- orthorhombic YVO₃, starting from the orthorhombic Pnma phase: PBEsol heat of formation -3.1 eV/atom
- LaMnAl₂ (P4/mmm, No. 123): MACE-MPA-0 (machine-learned potential) heat of formation -0.2 eV/atom
- Zr₄O₇Te (Pmm2, No. 25): PW91 (remark: doubtful: it includes the strain energy of another functional's geometry) heat of formation -3.1 eV/atom
- AlInO₃ (R-3c, No. 167): SCAN (remark: doubtful: it includes the strain energy of another functional's geometry) heat of formation -2.6 eV/atom
- Pb₂AlSbO₆ (P4/mmm, No. 123): MACE-MPA-0 (machine-learned potential) heat of formation -1.8 eV/atom
- Ti3Hf2CrN6 (P-6): MACE-MPA-0 (machine-learned potential) heat of formation -1.2 eV/atom
- orthorhombic tridymite (SiO₂) (C222₁, No. 20): LDA heat of formation -3.1 eV/atom [experiment: SiO2 (amorphous, glass): formation enthalpy -903.49 kJ/mol]
- GeSi₂C₂ (R3m, No. 160): LDA (remark: doubtful: it includes the strain energy of another functional's geometry) heat of formation 0.6 eV/atom
- SbBiSeTe2 (R3m): PBE+D3(BJ) heat of formation -0.2 eV/atom
- TaWCN (P3m1): PBE (remark: doubtful: it includes the strain energy of another functional's geometry) heat of formation -0.4 eV/atom
- B2NAs (R3m): PBEsol (remark: doubtful: it includes the strain energy of another functional's geometry) heat of formation 0.0 eV/atom
- VSn₃S₈ (R-3m, No. 166): r²SCAN (remark: doubtful: it includes the strain energy of another functional's geometry) heat of formation -0.6 eV/atom
- Au₃Sb (Pmm2, No. 25): PBEsol heat of formation 0.1 eV/atom
- TiTaC₂ (R-3m, No. 166): r²SCAN (remark: doubtful: it includes the strain energy of another functional's geometry) heat of formation -0.9 eV/atom
- Ba3ZrHf2O9 (P4/mmm): SevenNet-l3i5 (machine-learned potential) heat of formation -3.3 eV/atom
- Co₃IrSi₄ (R3, No. 146): r²SCAN heat of formation -0.5 eV/atom
- cubic SrSi₂: PBE heat of formation -0.4 eV/atom [experiment: SrSi2 (I41/amd): formation enthalpy -120.9 kJ/mol (298 K, Knudsen effusion mass spectrometry and weight loss)]
- Sn4PtS10 (P-3m1): rev-vdW-DF2 heat of formation -0.5 eV/atom
- Hf₄CN₃ (Cmmm, No. 65): PBE (remark: doubtful: it includes the strain energy of another functional's geometry) heat of formation -1.6 eV/atom
- ordered PbSi₂As₁.₅P₁.₅, nanosheet: r²SCAN (remark: doubtful: it includes the strain energy of another functional's geometry) heat of formation 0.1 eV/atom
- PdAuIn₈ (C222, No. 21): PET-OMat-S (machine-learned potential) heat of formation -0.2 eV/atom
- CSn₉ (I-4, No. 82): SevenNet-l3i5 (machine-learned potential) heat of formation 0.3 eV/atom
- Zr₂Ge₂PCl (P4mm, No. 99): PET-MAD-S 1.6 (machine-learned potential) heat of formation -1.0 eV/atom
- HgInGaSe₄ (Aem2, No. 39): WC (remark: doubtful: it includes the strain energy of another functional's geometry) heat of formation -0.5 eV/atom